| Formula | Space group | Case | measured | Theory | Remark | Result |
|---|---|---|---|---|---|---|
| Mg5ZnSe6 | No. 65 | - | - | PBEsol+D3 | doubtful | electron effective mass 0.21 m_e |
| Ga2InP2Sb | No. 156 | - | - | r2SCAN | without LO-TO splitting | highest zone-center phonon 360 cm-1 |
| BaSrHf2O6 | P4/mmm | on the lattice of BaSrTi2O6 | - | PBEsol | - | mean distance to the nearest neighbour 2.128 Å; mean distance from the Hf site to its 6 nearest neighbours 1.967 Å |
| Y2CuGa8 | No. 123 | - | - | r2SCAN | - | volume 18 Å³/atom |
| zincblende GaSb | - | +3% (001) biaxial strain, out-of-plane dimension fixed | unstrained GaSb (zinc blende, F-43m): highest zone-centre phonon 225.6 cm⁻¹ (Raman scattering) | PBE | without LO-TO splitting | highest zone-center phonon 202 cm-1 |
| ScCuCr2S4 | No. 123 | external pressure of 2.5 GPa | - | r2SCAN | - | largest spin moment on one atom 1.553 μB |
| zincblende GaP | No. 216 | biaxial ε∥ = +2.4%, (001) plane | GaP (F-43m): electron mass 0.25 m_e (n-type, cyclotron mass, B along [100], pulsed-field cyclotron resonance) | RPBE+D3 | - | electron effective mass 0.10 m_e |
| zinc-blende GaAs | F-43m | -1.5% biaxial strain in the (001) plane | unstrained GaAs (F-43m): band gap 1.43 eV (bulk) | PBEsol | - | calculated band gap 0.5 eV |